Simulation summary

crystal, space group, case, functional, remark, result, lab value
Fe₅Pd, "P6̄m2, no. 187", using the PdNi₅ cell parameters, LDA (VWN), -, net spin moment 2.07 μ_B/atom, -
antifluorite Li₂O, -, -, DFT (PBEsol), -, ν (Hill average) 0.166; longitudinal sound speed in the polycrystalline material 9.379 km s⁻¹; transverse sound velocity vt of the polycrystalline aggregate 5.937 km s⁻¹; elastic Debye temperature θD 970.8 K, -
L10 AuPd, -, -, DFT (PBE), -, GH 39.93 GPa; Young's modulus (Voigt–Reuss–Hill average) 110.3 GPa; C11 204.5 GPa; C12 114.3 GPa; C13 143.1 GPa; C33 184.3 GPa, -
HfSnSe2Te2, -, sheet, DFT (PBE), -, lattice constant a 3.865 Å; cell length b 6.966 Å; mean nearest-neighbor separation 2.770 Å; out-of-plane distance between the outermost atoms 3.713 Å; shortest Te–X distance (X in the first shell) 2.901 Å; longest Te bond length in the first coordination shell 3.013 Å, -
Eu2MoB2, Pnma, -, PBE+U, -, lattice constant a 7.217 Å; cell length b 5.672 Å; length of lattice vector c 10.95 Å, -
BrCs₃I₂, "P4/mmm, no. 123", +1.5% isotropic strain within the (001) plane, DFT (LDA), without LO-TO splitting, highest-frequency Γ mode without LO–TO splitting 95 cm⁻¹, -
cuprite Cu₂O, -, "ε_[110] = +4.5%, uniaxial", GW (G0W0 from PBE), -, calculated VBM–CBM gap 0.96 eV, unstrained Cu2O (Pn-3m): band gap 2.17 eV
MnS, "P6₃/mmc, no. 194", -, DFT (PBE), -, lattice constant a 3.545 Å; length of lattice vector c 5.931 Å; D_calc 4.478 g/cc; mean nearest-neighbor separation 2.527 Å; shortest Mn–X distance (X in the first shell) 2.527 Å; longest Mn bond length in the first coordination shell 2.527 Å, "MnS (cubic, Fm-3m): density 3.99 g/cm³ (theoretical density)"
As₂CdPb, "P4̄m2, no. 115", at p = 8 GPa, DFT (PBEsol), -, electronic density of states near the Fermi level (within about 0.2 eV) 0.102 states/eV per atom, -
ordered TlCl₀.₅I₀.₅, "Amm2, no. 38", -, HSE06@PBE, -, calculated VBM–CBM gap 2.18 eV, -
Au4V2O7, P-3m1, on the lattice of Tl4V2O7, hybrid DFT (HSE06), -, calculated lowest direct bandgap 1.220 eV, -
wurtzite MgO, "P6₃mc, no. 186", -, SevenNet-l3i5 (machine-learned potential), -, average volume per atom 12.2 A^3/atom, "MgO (Fm-3m): volume 9.35 Å³/atom (300 K, diffraction)"
MoNb₂O₈Zr, "Pmm2, no. 25", "ε_[010] = -3%, uniaxial", DFT (PBE), -, electronic density of states near the Fermi level (within about 0.4 eV) 0.822 states/eV per atom, -
ordered MgSe₀.₄Te₀.₆, "C2/m, no. 12", shear strain of +3.38% between the [100] and [010] directions, PBE0, -, calculated lowest direct bandgap 2.249 eV, -
FeI₂, -, "nanosheet, +0.5% in-plane biaxial strain", hybrid DFT (HSE06), "not the ground state; doubtful: the run may have ended in a false, metastable or unconverged electronic or spin state", calculated VBM–CBM gap 0.00 eV, -
SnSi7, Pm, -, PET-MAD-S 1.6 (machine-learned potential), -, average volume per atom 21.8 A^3/atom, -
face-centered cubic Cu, -, -, DFT (PBE), -, "D_calc 8.784 g/cc; mean nearest-neighbor separation 2.571 Å; lattice constant a 3.636 Å; ⟨dNN⟩ (Cu site, 12-fold coordination) 2.571 Å", "density 8.9 g/cm³ (fcc), a = 3.61 Å (fcc, 298 K)"
N₃Nb₂Ta, "P6̄m2, no. 187", +2.25% isotropic strain within the (0001) plane, DFT (PBEsol), -, strain perpendicular to the (0001) plane -0.768 %, -
ordered AgCl₀.₅I₀.₅, "Amm2, no. 38", -, rVV10, without LO-TO splitting, highest-frequency Γ mode without LO–TO splitting 141 cm⁻¹, -
ordered Si₀.₆₂₅Ge₀.₃₇₅, "P4̄3m, no. 215", at p = 2 GPa, GFN1-xTB (tight binding), without LO-TO splitting, highest-frequency Γ mode without LO–TO splitting 432 cm⁻¹, -
MoNbNi₆, "P6̄m2, no. 187", -, DFT (LDA), -, ΔEf -0.21 eV/atom, -
BaHf₂O₆Pb, "Pmm2, no. 25", -, HSE06@PBE, -, calculated VBM–CBM gap 4.97 eV, -
TiMoN2, P-6, -1% uniaxial strain along [1-100], rev-vdW-DF2, -, electronic density of states near the Fermi level (within about 0.4 eV) 0.182 states/eV per atom, -
NaYO2, R-3m, -, PBE+U, -, average volume per atom 14.1 A^3/atom, NaYO2 (C2/c): volume 13.62 Å³/atom (diffraction)